Computed values

## Ba₄AsBr₅ [Immm, orthorhombic]
r²SCAN results
B_0: 22 GPa

## scheelite-type ScVO₄ [I4₁/a, tetragonal]
r²SCAN results
B_0: 174 GPa
experiment: ScVO4 (zircon, I41/amd): bulk modulus = 178 GPa (300 K, high-pressure powder XRD)

## MnBe2 [P63/mmc]
r²SCAN results
shear elastic modulus: 154 GPa
elastic modulus: 309 GPa

## Y5Ge3 [P63/mcm]
r²SCAN results
cell volume per atom: 25 Å³/atom

## Zr₅AlSn₃ [P6₃/mcm, hexagonal]
r²SCAN results
cell volume per atom: 22 Å³/atom
experiment: volume = 21.16 Å³/atom (diffraction)

## B1 KCl
diffusion Monte Carlo on cohesion (with LDA's fixed nodes) results
DMC cohesive energy: 3.35 eV/atom
experiment: cohesive energy = 647.67 kJ/mol, or 3.3563 eV per atom (298 K)

## Ti2ZnN [P63/mmc]
r²SCAN results
cell volume per atom: 13 Å³/atom

## Bi₂(SeO₃)₂(SeO₄) [C2/c, monoclinic]
HSE results
calculated bandgap: 5.1 eV

## hexagonal Li₂O₂
r²SCAN results
B_0: 81 GPa
experiment: bulk modulus = 94.77 GPa (powder, synchrotron XRD in a diamond anvil cell to 57 GPa)

## SrPt₂O₆ [P-31m, trigonal]
r²SCAN results
formation enthalpy: -1.1 eV/atom

## ε-Cu3Sn [Pmmn], (100) surface
r²SCAN results
E_vac − E_F: 4.7 eV

## CsCl-type CsI [Pm-3m, cubic]
r²SCAN results
ρ: 4.40 g cm⁻³
formation energy with respect to competing phases: -266 meV atom⁻¹
cohesive energy: 2.75 eV/atom
experiment: density = 4.51 g/cm³ (cubic, 298 K), cohesive energy = 127 kcal/mol (eight-coordinate structure)

## Ba2SrO3 [Immm], (103) surface
r²SCAN results
ionization potential (IP): 3.2 eV

## ZrTaN(210) [P4/nmm, tetragonal]
r²SCAN results
surface energy per unit area: 2.4 J/m2

## ScNi₅(20-21) [P6/mmm, hexagonal]
r²SCAN results
E_vac − E_F: 4.2 eV

## Pd3Te8 [R-3]
derived from the RPA on formation and cohesion (on r2SCAN's orbitals) results
E_form(RPA) of the compound, normalized to one Te atom: -0.32 eV

## MgIn2Te2Se2 [C2]
r²SCAN results
shear elastic modulus: 15 GPa
elastic modulus: 37 GPa

## NaAl₃Si₃O₁₁ [P2₁/c, monoclinic]
r²SCAN results
shear elastic modulus: 22 GPa
elastic modulus: 56 GPa

## Nb₅Ga₃ [I4/mcm, tetragonal]
r²SCAN results
B_0: 176 GPa

## MoZnAl₂ [I4/mmm, tetragonal]
r²SCAN results
calculated bandgap: 0.0 eV

## laurite (RuS₂)
derived from r2SCAN and from the RPA on formation and cohesion (on r2SCAN's orbitals) results
formation energy difference (RPA − DFT): 0.043 eV/atom

## Mn2Co2Al7 [C2/m]
r²SCAN results
cell volume per atom: 14 Å³/atom

## Na₂BeB₂O₅ [C2/c, monoclinic]
r²SCAN results
B_0: 64 GPa

## SrAg₈Ga₄ [I4/mmm, tetragonal]
r²SCAN results
total magnetic moment per atom: 0.0 μ_B/atom

## CaNi2GeAs [I4mm]
r²SCAN results
formation enthalpy: -0.7 eV/atom

## Sr4Hf3O10 [I4/mmm]
r²SCAN results
total magnetic moment per atom: 0.0 μ_B/atom

## BeSnSb₂ [I-42d, tetragonal]
r2SCAN+rVV10 results
B_0: 54 GPa

## NbV₂P [P4₂/n, tetragonal], no spin
r²SCAN results
cell volume per atom: 14 Å³/atom

## CaPbTi₂O₆ [Amm2, orthorhombic]
r²SCAN results
calculated bandgap: 2.7 eV

## Mn₂CoB₂(301) [P4/mbm, tetragonal]
r²SCAN results
surface energy per unit area: 2.9 J/m2

## Sc₂(SeO₃)₂(SeO₄) [P2₁/c, monoclinic], (100) surface plane
r2SCAN+rVV10 results
surface energy per unit area: 0.5 J/m2

## ScAlCO [P63mc]
r²SCAN results
ρ: 3.58 g cm⁻³
formation energy with respect to competing phases: -36 meV atom⁻¹
cohesive energy: 6.45 eV/atom